Within r2SCAN, the (11-20) surface plane of SrAl2Si2 (space group P-3m1) (d_slab = 8.4 Å) (remark: doubtful: it includes the strain energy of another functional's geometry) is found to have a surface energy σ of 0.86 J/m². Within LDA, W6CoIr (space group Pm-3) (remark: doubtful: it includes the strain energy of another functional's geometry) is found to have a heat of formation of 0.10 eV per atom. A two-dimensional structure of HfSSe (space group P3m1) (2-layer slab) was studied in LDA, where its cleaving energy equals 0.21 J/m². Within PET-OMat-S (machine-learned potential), the neutral Ge vacancy (V_Ge) in ilmenite-type ZnGeO3 (40-atom simulation cell, with respect to the elemental phases) is found to have a formation enthalpy of 9.70 eV. Within PBE+D3(BJ), a two-dimensional structure of CuSnO2 (space group P4mm) (3-layer slab) is found to have a mean nearest-neighbour (NN) spacing of 2.023 angstrom and a geometric thickness (center to center of the outermost atoms) of 10.25 angstrom. Within r2SCAN, rhombohedral Bi (space group R-3m) (remark: doubtful) is found to have a density of electronic states g(E) within roughly 0.4 eV on either side of the Fermi level of 0.141 states/eV per atom. Within r2SCAN, Cd4HgTe5 (space group Imm2) is found to have an a-axis length of 4.644 angstrom, a b of 23.20 angstrom, a unit-cell edge length c of 6.557 angstrom, a density ρ of 6.057 g/cm^3, a mean nearest-neighbour (NN) spacing of 2.840 angstrom and a mean bond length at the Te site for 4-fold coordination of 2.841 angstrom. Within LDA, the (010) surface plane of HfZrH4 (space group C2/m) (d_slab = 5.3 Å) is found to have a workfunction of 3.08 eV. Within r2SCAN, Ga2NAs (space group R3m) is found to have a density of electronic states g(E) within roughly 0.2 eV on either side of the Fermi level of 0.113 states/eV per atom. Zn2La (space group Fd-3m) was studied in PBE, where its density of electronic states g(E) within roughly 0.4 eV on either side of the Fermi level equals 0.634 states/eV per atom. Within r2SCAN+rVV10, a two-dimensional structure of romarchite (SnO) (3-layer slab) is found to have a cleaving energy of 0.53 J/m². The (11-20) surface of InAlAsP (space group P3m1) (4.1 Å film) was studied in r2SCAN, where its VBM depth below vacuum equals 5.88 eV. The (110) surface plane of RbInS2 (space group I-42d) (d_slab = 7.8 Å) was studied in HSE06@PBE, where its theoretical lowest direct bandgap equals 3.108 eV. A substitutional Bi impurity at the Mg site (Bi_Mg) in MgCdTe2 (space group P3m1) (1 out of 9) was studied in PBEsol, where its a-axis length equals 4.596 angstrom, its unit-cell edge length c equals 7.542 angstrom, its mean distance between the dopant and its 4 nearest neighbours equals 3.055 angstrom and its relative variation of the volume per atom equals 1.962 %. Within PET-OMat-S (machine-learned potential), SnSi2Ge3 (space group Cmc21) is found to have an atomic volume of 24.2 Å³/atom. Within MACE-MPA-0 (machine-learned potential), FeCoNi (space group P2/m) is found to have a lowest zone-center optical phonon frequency (negative if imaginary) of 80.49 cm^-1. Within HSE06, a two-dimensional structure of PtS2 (space group P-3m1) (4-layer slab) is found to have a theoretical bandgap of 0.91 eV. In experiments on PtS2 (P-3m1), the optical gap is 1.6 eV (nanostructure, 1 layer). Within PBE, ilmenite-type LiAsO3 is found to have an a-axis length of 4.894 angstrom, a unit-cell edge length c of 14.49 angstrom, a density ρ of 4.305 g/cm^3, a mean nearest-neighbour (NN) spacing of 1.887 angstrom and a mean bond length at the As site for 6-fold coordination of 1.870 angstrom. Experimentally, it has a = 4.808, c = 14.21 Å (trigonal). Experimentally, LiAsO3 (C2/c) has a density of 3.66 g/cm³ (single crystal, pycnometry). Within PET-MAD-S 1.6 (machine-learned potential), a substitutional Bi impurity at the W site (Bi_W) (next to 6 Te) in WSeTe (space group P-6m2) (biaxial ε∥ = -0.5% on (0001), doping level 1/8) (remark: doubtful: it includes the strain energy of another functional's geometry) is found to have an energy of substitution of 3.15 eV. Within r2SCAN, K2Bi3Pb (space group R-3m) (remark: doubtful: the k-mesh, or the interpolation on it, may be too coarse) is found to have a heat of formation of -0.38 eV per atom. Al6As4SbP (space group Cm) was studied in PBE, where its atomic volume equals 24.1 Å³/atom. The (100) surface plane of Mg3SSe2 (space group I-4m2) (d_slab = 8.3 Å) was studied in PBE+D3(BJ), where its theoretical bandgap equals 2.89 eV. Within PET-OMat-S (machine-learned potential), the (10-10) surface of HfZrC2 (space group R-3m) (4.7 Å film) is found to have a surface energy σ of 3.60 J/m². Within PET-MAD-S 1.6+D3(BJ) (machine-learned potential), Ga2ScAlSe6 (space group R3) is found to have a polycrystalline shear modulus in the Voigt-Reuss-Hill approximation of 22.74 GPa, a Hill-averaged Young's modulus of 62.00 GPa, a highest phonon frequency at q = 0 for the cell used in the calculation of 301.9 cm^-1, a Poisson's ratio (Hill) of 0.363, a longitudinal acoustic velocity (polycrystalline average) of 4.482 km s⁻¹ and a polycrystalline transverse sound velocity of 2.078 km s⁻¹.